First-principles data

YV$_{2}$Co$_{2}$ in I4/mmm was studied in MACE-MPA-0 (machine-learned potential) (remark: doubtful: it relaxed to a cell whose proportions differ from the given one's by over 8%; without LO-TO splitting), where its maximum zone-center phonon frequency (no LO-TO splitting) equals 177 1/cm.

Within PET-OMat-S (machine-learned potential), Au$_{4}$Zn$_{5}$ in I4/mmm (remark: without LO-TO splitting) is found to have a maximum zone-center phonon frequency (no LO-TO splitting) of 145 1/cm.

Within PBEsol, TaNbWMo in F-43m (remark: without LO-TO splitting) is found to have a maximum zone-center phonon frequency (no LO-TO splitting) of 244 1/cm.

Within PBEsol, Li2InAsI6 in R-3, rhombohedral (remark: without LO-TO splitting) is found to have a maximum zone-center phonon frequency (no LO-TO splitting) of 250 1/cm.

NiLi8 in I4/mmm was studied in MACE-MPA-0 (machine-learned potential) (remark: without LO-TO splitting), where its maximum zone-center phonon frequency (no LO-TO splitting) equals 362 1/cm.

Within SevenNet-l3i5 (machine-learned potential), In$_{6}$AlAs$_{6}$P in R3m (remark: without LO-TO splitting) is found to have a maximum zone-center phonon frequency (no LO-TO splitting) of 409 1/cm.

Within MACE-MPA-0 (machine-learned potential), CoInAl$_{4}$ in Pm (remark: without LO-TO splitting) is found to have a maximum zone-center phonon frequency (no LO-TO splitting) of 337 1/cm.

Within PBEsol, Hf$_{2}$RePt in P4/mmm (remark: without LO-TO splitting) is found to have a maximum zone-center phonon frequency (no LO-TO splitting) of 199 1/cm.

FeCo$_{2}$Ni in P4/mmm was studied in MACE-MPA-0 (machine-learned potential) (remark: without LO-TO splitting), where its maximum zone-center phonon frequency (no LO-TO splitting) equals 239 1/cm.

Within PBEsol, a 2D sheet of TiS$_{2}$ (in-plane strain: +2%, biaxial) (remark: without LO-TO splitting) is found to have a maximum zone-center phonon frequency (no LO-TO splitting) of 369 1/cm.

Within MACE-MPA-0 (machine-learned potential), KRbLa$_{2}$O$_{4}$ in P$\bar{6}$m2 (remark: without LO-TO splitting) is found to have a maximum zone-center phonon frequency (no LO-TO splitting) of 467 1/cm.

Within HSE06, Ni2AuTe6 in P-31m, trigonal (remark: without LO-TO splitting) is found to have a maximum zone-center phonon frequency (no LO-TO splitting) of 224 1/cm.

Within PBEsol, Zr$_{2}$Ge in P4/nmm (remark: without LO-TO splitting) is found to have a maximum zone-center phonon frequency (no LO-TO splitting) of 253 1/cm.

Within PET-OMAD-S (machine-learned potential), LiCd$_{2}$GaTe$_{4}$ in I$\bar{4}$2m (remark: without LO-TO splitting) is found to have a maximum zone-center phonon frequency (no LO-TO splitting) of 314 1/cm.

Within r2SCAN+D3(BJ), CBrN in P4/nmm (remark: without LO-TO splitting) is found to have a maximum zone-center phonon frequency (no LO-TO splitting) of 2242 1/cm. As measured, CBrN (Pmmn) has a highest zone-centre phonon of 2190 cm⁻¹ (polycrystal, 78 K, Raman).

Ta$_{3}$Mo$_{5}$ in R32 was studied in MACE-MPA-0 (machine-learned potential) (remark: without LO-TO splitting), where its maximum zone-center phonon frequency (no LO-TO splitting) equals 174 1/cm.